| formula | space group | case | functional | remark | result | lab value |
|---|---|---|---|---|---|---|
| YAlO3 | #167 | - | MS2 | - | calculated smallest direct gap 5.488 eV | - |
| CdZn4S5 | #119 | - | GGA-PBE | - | ΔEf -0.76 eV atom⁻¹ | - |
| Ge2SbGaTe5 | #156 | (0001) biaxial strain, ε = +0.75% | rev-vdW-DF2 | - | cell volume per atom 28.6 Å³/atom | - |
| SrPbHfTiO6 | #47 | (001) biaxial strain, ε = +3% | PET-OMAD-S+D3(BJ) (machine-learned potential) | - | E_strain 22.11 meV per atom; half-trace of the in-plane stress tensor (compression negative) 8.889 GPa | - |
| zinc-blende CdS | - | uniaxial strain ∥ [111]: +2%, transverse dimensions constant | GGA-PBE | - | E_strain 2.519 meV per atom; longitudinal stress in uniaxial tension (+) or compression (−) 1.751 GPa | - |
| WMoS4 | #187 | (0001) plane strained biaxially by +2%, remaining dimensions unchanged | DFT-LDA | without LO-TO splitting | highest optical phonon frequency at Γ 463 cm⁻¹ | - |
| La4YLuO9 | #8 | - | GGA-PBEsol | - | cell volume per atom 15.0 Å³/atom | - |
| Sr2ZrRuO6 | #12 | - | GGA-PBEsol | - | density ρ 6.017 g cm⁻³; mean distance to the closest neighbouring atom 2.095 angstrom; a 9.769 angstrom; lattice parameter b 5.643 angstrom; unit-cell parameter c 5.693 angstrom; conventional unit cell angle β 125.4 deg | - |
| FeCoNi | #107 | (100) biaxial strain, ε = -1% | SevenNet-0 (machine-learned potential) | - | E_strain 0.977 meV per atom; half-trace of the in-plane stress tensor (compression negative) -1.510 GPa | - |
| GaAlP2 | P3m1 | - | SevenNet-l3i5+D3(BJ) (machine-learned potential) | - | cell volume per atom 20.2 Å³/atom | - |
| Cu2InAlSe4 | #164 | - | GGA-PBE | - | cell volume per atom 24.9 Å³/atom | - |
| AgIn2 | I4/mmm | at 0.5 GPa | GGA-PBE | - | change in cell volume -1.027 % | - |
| MgCd2HgTe4 | Pm | -1.5% uniaxial strain along [010] | SevenNet-0+D3(BJ) (machine-learned potential) | - | E_strain 0.615 meV per atom; longitudinal stress in uniaxial tension (+) or compression (−) -0.362 GPa | - |
| tetragonal perovskite PbTiO3 | - | - | GGA-PBEsol | without LO-TO splitting | highest optical phonon frequency at Γ 653 cm⁻¹ | highest zone-centre phonon 794 cm⁻¹ (tetragonal, single crystal, A1(LO3) mode, Raman) |
| LaSbTe4 | #187 | - | PBE+D3(BJ) | - | ΔEf -0.42 eV atom⁻¹ | - |
| SnGeO4 | #65 | (001) biaxial strain, ε = +3% | GGA-PBEsol | - | a 6.650 angstrom; lattice parameter b 6.757 angstrom; unit-cell parameter c 2.997 angstrom; density ρ 6.296 g cm⁻³; mean distance to the closest neighbouring atom 1.959 angstrom; distance from tin to the closest atom in its first coordination shell 2.030 angstrom | - |
| Zr2SSe2Te | P3m1 | - | rVV10 | - | cell volume per atom 26.7 Å³/atom | - |
| trigonal Te | #152 | uniaxial strain ∥ [11-20]: -2.25% | r²SCAN | - | cell volume per atom 35.7 Å³/atom | unstrained Te (P3121): volume 33.94 Å³/atom (diffraction) |
| Sr2AsNbTe6 | #164 | - | MACE-MPA-0 (machine-learned potential) | - | cell volume per atom 33.2 Å³/atom | - |
| LiPbSi | #194 | with the lattice vectors of LiPbGe | r²SCAN | without LO-TO splitting | highest optical phonon frequency at Γ 284 cm⁻¹ | - |
| Ga6SbAs5 | #156 | (11-20) biaxial strain, ε = +4.5% | GFN1-xTB (tight binding) | - | E_strain 32.85 meV per atom; half-trace of the in-plane stress tensor (compression negative) 4.511 GPa | - |
| SiGe | #11 | - | MACE-MPA-0 (machine-learned potential) | - | lowest Γ-point phonon frequency excluding acoustic modes (imaginary reported as negative) 91.77 cm⁻¹ | - |
| ZrGeO4 | #51 | - | RPBE | - | ΔEf -2.25 eV atom⁻¹ | - |
| WMoCuAl5 | #123 | (001) biaxial strain, ε = -0.8% | DFT-LDA | doubtful | average DOS within approximately ±0.2 eV of the Fermi level 0.118 states/eV per atom | - |
| NaMnBi | P4/nmm | +1.5% biaxial strain in the (110) plane | DFT-LDA | - | directionally averaged hole effective mass (harmonic mean) 0.231 m0; maximum local spin moment 3.733 μB | unstrained NaMnBi (P4/nmm): ordered moment 4.5 μB (for Mn, give or take 0.1, at 16 K, by neutron diffraction) |
| SnGe3O8 | Cmmm | - | MACE-MPA-0 (machine-learned potential) | - | cell volume per atom 10.4 Å³/atom | - |
| In3GaN3As | #156 | (11-20) plane strained biaxially by +2%, remaining dimensions unchanged | SevenNet-0 (machine-learned potential) | doubtful: it relaxed to a cell whose proportions differ from the given one's by over 8% | lowest Γ-point phonon frequency excluding acoustic modes (imaginary reported as negative) 33.58 cm⁻¹ | - |
| half-Heusler NbRuSb | #216 | - | LDA+SOC | - | Hill-averaged shear modulus GH 72.34 GPa; VRH Young's modulus 193.0 GPa; elastic stiffness c11 291.6 GPa; elastic stiffness c12 145.3 GPa; elastic stiffness c44 71.78 GPa; polycrystalline Poisson's ratio ν (Hill average) 0.334 | - |
| In3As2Sb | #1 | - | PET-OMat-S+D3(BJ) (machine-learned potential) | without LO-TO splitting | highest optical phonon frequency at Γ 211 cm⁻¹ | - |
| KMnP | #129 | (001) biaxial strain, ε = -1.5% | PET-OMat-S (machine-learned potential) | not the ground state | cell volume per atom 25.2 Å³/atom | unstrained KMnP (P4/nmm): volume 23.36 Å³/atom (diffraction) |
| VHf2S6 | - | two-dimensional crystal | revPBE | - | work function φ 5.91 eV | - |
| InGaS2 | R3m | - | r²SCAN+D3(BJ) | - | bulk elastic modulus 38 GPa | - |